## corundum-type V2O3 (space group #167)
PBE results
net magnetic moment μ: 0.45 μB per atom

## tetragonal ZnMnS2 (space group #123)
r2SCAN results
net magnetic moment μ: 1.19 μB per atom

## MnNi2Si, (110) film, about 8 Å thick, with Fe for the outermost Mn
r2SCAN+rVV10 results
net magnetic moment μ: 1.07 μB per atom

## VSi2, (0001) thin film, about 10 Å thick
r2SCAN results
net magnetic moment μ: 0.26 μB per atom

## Mn2Ru3 (space group Immm)
PBE results
remark: not the ground state
net magnetic moment μ: 0.65 μB per atom

## rhombohedral Ti2Cl3Br3 (space group #146), two-dimensional structure, 2 layers
HSE06 results
net magnetic moment μ: 0.25 μB per atom

## tetragonal Ta2TiHfO8 (space group #139)
PBEsol results
remark: doubtful
net magnetic moment μ: 0.06 μB per atom

## VSe2 (space group P-3m1), sheet, 2 layers
PBE results
remark: doubtful
net magnetic moment μ: 0.10 μB per atom

## Fe4Ni (space group I4/m)
LDA results
net magnetic moment μ: 2.22 μB per atom
lab value: Fe0.8Ni0.2 (alloy): saturation moment per atom 2.22 μB

## CoPt3Ni2 (space group P4/mmm)
PBEsol results
net magnetic moment μ: 0.70 μB per atom

## Mn2FeO6 (space group Cmce), sheet, 2 layers
PBE+D3(BJ) results
remark: not the ground state
net magnetic moment μ: 0.89 μB per atom

## hexagonal Co2Fe(11-20) surface (space group #187), 6.1 Å film
r2SCAN results
net magnetic moment μ: 2.16 μB per atom

## orthorhombic TaTiO4 (space group #65)
RPBE results
net magnetic moment μ: 0.14 μB per atom

## trigonal AlNiCo(11-20) surface (space group #156), 5.2 Å film
PBE results
net magnetic moment μ: 0.53 μB per atom

## Mn2SiGe (space group P21)
r2SCAN results
net magnetic moment μ: 1.03 μB per atom
lab value: MnSi0.5Ge0.5 (alloy, B20 cubic chiral, P213): saturation moment per atom 0.5 μB (high-field magnetization)

## NiAs-type CrTe(10-10) surface (space group #194), 7.0 Å film
PBE results
net magnetic moment μ: 1.95 μB per atom

## VTaO4 (space group Cmmm), (010) surface, 10.0 Å film
PBEsol results
net magnetic moment μ: 0.31 μB per atom

## rhombohedral Ni2PtCo2 (space group #160)
PBEsol results
net magnetic moment μ: 0.97 μB per atom

## PbMnCl2I2 (space group P2/m)
r2SCAN results
net magnetic moment μ: 0.83 μB per atom

## tetragonal NiCo2Fe(110) surface (space group #123), 5.2 Å film
vdW-DF-cx results
net magnetic moment μ: 1.72 μB per atom

## orthorhombic NiPtCo2Fe2(010) surface (space group #38), 7.3 Å film
PBEsol results
net magnetic moment μ: 1.70 μB per atom

## cubic SnFe3 (space group #225)
SCAN results
net magnetic moment μ: 1.80 μB per atom
lab value: SnFe3 (P63/mmc): net moment 1.7 μB/atom (at 2 K, by SQUID magnetometry, on a single crystal)

## hexagonal FeCo(11-20) surface (space group #187), 7.3 Å film
PBE results
net magnetic moment μ: 2.24 μB per atom

## orthorhombic MnW(010) surface (space group #35), 4.2 Å film
r2SCAN results
net magnetic moment μ: 1.22 μB per atom